Computed values

| crystal | symmetry | system | theory | result | measured |
|---|---|---|---|---|---|
| cubic perovskite CsCaF3 | Pm-3m | - | r2SCAN meta-GGA | calculated E_gap 8.02 eV | - |
| cubic rubidium selenide | - | - | DFT (PBEsol) | electron effective mass 0.31 m_e | - |
| beta-quartz-type beryllium fluoride | - | - | HSE06@PBE | calculated smallest direct gap 10.47 eV | - |
| hexagonal SrZn5 | #191 | using the LaZn5 cell parameters | DFT (PBEsol) | DOS within ~0.2 eV of E_F 0.358 states/eV per atom; direction-averaged Drude plasma frequency 5.985 eV; ab-plane unscreened plasma frequency 5.702 eV; c-axis Drude plasma frequency 6.514 eV; direction-averaged ρλ 12.37 10⁻¹⁶ Ω m²; in-plane ρλ product 13.13 10⁻¹⁶ Ω m² | - |
| rock-salt cesium bromide | #225 | - | DFT (PBEsol) | G_VRH 5.67 GPa; Hill-averaged Young's modulus 14.78 GPa; c11 29.92 GPa; c12 3.95 GPa; c44 3.00 GPa; maximum phonon frequency at Γ (simulation cell) 75.43 cm-1 | CsBr (Pm-3m): shear modulus = 9 GPa (polycrystal, 260 K, Hill average computed from single-crystal elastic constants), Young's modulus = 22 GPa |
| ZrRu | Pm-3m | on the lattice of TiRu | DFT (PBE) | DOS within ~0.2 eV of E_F 0.297 states/eV per atom; avg. Fermi velocity v_F 8.449 10⁵ m/s | - |
| NaCl-type potassium hydride | - | - | PET-OMAD-S (machine-learned potential) | ν_H 0.195; longitudinal sound velocity v_l (polycrystalline) 4.339 km s⁻¹; transverse sound velocity v_t of the polycrystalline aggregate 2.670 km s⁻¹; elastic Debye temperature θ_D 312.9 K | - |
| aluminum nitride | - | under 20 GPa | HSE06@PBE | calculated smallest direct gap 6.316 eV | AlN (adamantine, P63mc) at ambient pressure: band gap = 6.2 eV (300 K) |
| tetragonal ordered Ge0.5Si0.5O2 | #82 | - | mBJ | calculated E_gap 7.68 eV | - |
| calcite-type cadmium carbonate | - | - | HSE06@PBE | calculated E_gap 4.66 eV | - |
| cubic NbWMo2 | #225 | - | r2SCAN meta-GGA | DOS within ~0.2 eV of E_F 0.466 states/eV per atom; avg. Fermi velocity v_F 7.310 10⁵ m/s; G_VRH 117.5 GPa; Hill-averaged Young's modulus 306.6 GPa; c11 475.7 GPa; c12 154.5 GPa | - |
| tetragonal ordered Si0.5Ge0.25Sn0.25 | #115 | -1.5% isotropic strain within the (001) plane | B3PW91 | calculated smallest direct gap 1.433 eV | - |
| AlB3P4 | P-43m | - | PET-OMAD-S (machine-learned potential) | G_VRH 87.57 GPa; Hill-averaged Young's modulus 215.3 GPa; maximum phonon frequency at Γ (simulation cell) 692.2 cm-1; formation energy referenced to the F-43m phases of BP and AlP 249.1 meV atom⁻¹; ν_H 0.229; empirically predicted hardness H_V 13.22 GPa | - |
| cubic Laves phase HfW2 | - | ε_[111] = +1%, uniaxial | DFT (PBEsol) | c-axis resistivity–mean free path product 14.88 10⁻¹⁶ Ω m²; energy relative to the unstrained structure 1.528 meV atom⁻¹; stress along the uniaxial loading direction (positive for tension) 2.760 GPa | - |
| vacancy-ordered double perovskite Rb2PdBr6 | Fm-3m | - | r2SCAN meta-GGA | cell volume per atom 31.9 Å³/atom | volume = 27.94 Å³/atom (diffraction) |
| zinc-blende AlP | F-43m | -2% biaxial strain in the (001) plane | DFT (PBEsol) | cell volume per atom 20.0 Å³/atom | - |